HISS run on Cd3ZnSe4 in I-42m finished: calculated electronic band gap = 2.07 eV
HSEsol+SOC run on Ru₃Ta₂ in Fmmm finished: calculated electronic band gap = 0.00 eV
HSE06 hybrid DFT run on AlGeNi in F4̄3m, +1.6% uniaxial strain along [110] finished: calculated electronic band gap = 0.00 eV
TM run on Ag₈Au₂InSb in C2/m, at 10 GPa finished: calculated electronic band gap = 0.00 eV
r2SCAN meta-GGA run on manganese monogermanide (MnGe) in P2₁3 finished: calculated electronic band gap = 0.00 eV [experimental value: band gap 0 eV (a metal, no gap)]
HSE06 hybrid DFT run on KO₂Sb in C2/c finished: calculated electronic band gap = 2.93 eV
HLE17 run on Al₂BInN₄ in P4̄2m, at 7.5 GPa finished: calculated electronic band gap = 2.63 eV
DFT (PBEsol) run on TiO in P-62m, +1.5% biaxial strain in the (0001) plane finished: calculated electronic band gap = 0.00 eV
SCAN run on NaTlTe2 in P-6m2 finished: calculated electronic band gap = 0.00 eV
HSE06 hybrid DFT run on AlBN₂ in Pc finished: calculated electronic band gap = 3.89 eV
HSE06 hybrid DFT run on O₄SbSc in Cmmm, -0.8% uniaxial strain along [010] finished: calculated electronic band gap = 3.37 eV
DFT-LDA run on BiBrCaSr in R3m finished: calculated electronic band gap = 0.46 eV